Calculated properties

| crystal | symmetry | system | experimental value | functional | remark | largest spin moment on one atom [μB] |
|---|---|---|---|---|---|---|
| CrAlF6 | P-31c | - | - | GAM | - | 2.926 |
| ferropseudobrookite (FeO5Ti2) | - | - | - | r2SCAN+rVV10 | - | 3.547 |
| Cl2H4MnOS | C2, no. 5 | - | - | HSE06 | - | 4.221 |
| Ni5O8 | C2/m, no. 12 | - | - | HSE06 | not the ground state | 1.703 |
| MnPdO4 | P-1 | W substituting for Mn, 1 in 6 | - | SOGGA | - | 2.489 |
| Cs2MnCl4 | C2/m | - | Cs2MnCl4 (α (low-temperature, K2NiF4 type), I4/mmm): ordered moment 4.9 μB (for Mn, 4.2 K, neutron diffraction) | optB88-vdW | - | 4.474 |
| Br6K4Mn | R-3c, no. 167 | - | - | LDA | - | 4.782 |
| Co2Ge3O8 | C2/m, no. 12 | (110) facet, d_slab = 14.7 Å | - | r2SCAN+rVV10 | - | 2.602 |
| Cl6K4Mn | Im-3m, no. 229 | - | - | mTASK | - | 4.677 |
| HfS8SnV2 | Pm, no. 6 | - | - | HSE06+D3(BJ) | - | 1.133 |
| InLa3NiS7 | P63, no. 173 | - | - | LDA | not the ground state | 1.153 |
| BaLa2MnS5 | I4/mcm, no. 140 | - | ordered moment 4.21 μB (for Mn, at 7 K, by neutron diffraction, on a powder) | AM05+U | not the ground state | 4.338 |